First-principles data

At the DFT-r2SCAN level, Fe6Ge2B in P-62m shows a volume per atom of 11.4 Å³ per atom.

According to DFT-r2SCAN, Mg2SeS in P-4m2 has a volume per atom of 24.3 Å³ per atom.

At the DFT-r2SCAN level, TiGa3 in Pm-3m shows a volume per atom of 15.4 Å³ per atom. Measurements on TiGa3 (I4/mmm) find a volume of 15.75 Å³/atom (diffraction).

At the r2SCAN+U level, SrV4O8 in C2/m shows a volume per atom of 13.6 Å³ per atom.

According to HSE06+D3, 4H-SnS2 in P63mc has a volume per atom of 21.8 Å³ per atom.

At the DFT-HSE06 level, Cu2MgSnSe4 in I-4 shows a volume per atom of 24.3 Å³ per atom.

According to r2SCAN+D4, Zn(NO3)2·2H2O in P2_1/c has a volume per atom of 9.4 Å³ per atom. Measurements on Zn(NO3)2·2H2O (P21/c) find a volume of 9.81 Å³/atom (diffraction).

According to DFT-HSE06, Zn3InGaO6 in R3m has a volume per atom of 11.8 Å³ per atom.

According to DFT-r2SCAN, LiCu6Au12 in R-3 has a volume per atom of 15.5 Å³ per atom.

According to DFT-r2SCAN, BaAu3Ga2 in Pnma has a volume per atom of 22.0 Å³ per atom.

At the DFT-r2SCAN level, Zn2GaO2N in Cmc21 shows a volume per atom of 11.7 Å³ per atom.

At the DFT-r2SCAN level, Ti2W in P-3m1 shows a volume per atom of 16.3 Å³ per atom.

According to DFT-HSE06, CdZn7In8P8S8 in P1 has a volume per atom of 23.4 Å³ per atom.

According to DFT-r2SCAN, BaAu5 in P6/mmm has a volume per atom of 22.2 Å³ per atom. Experimentally, it has a volume of 21.23 Å³/atom (diffraction).

At the DFT-r2SCAN level, NiInO3 in Pnma shows a volume per atom of 10.1 Å³ per atom.

According to DFT-r2SCAN, Lu2Mn12P7 in P-6 has a volume per atom of 13.7 Å³ per atom.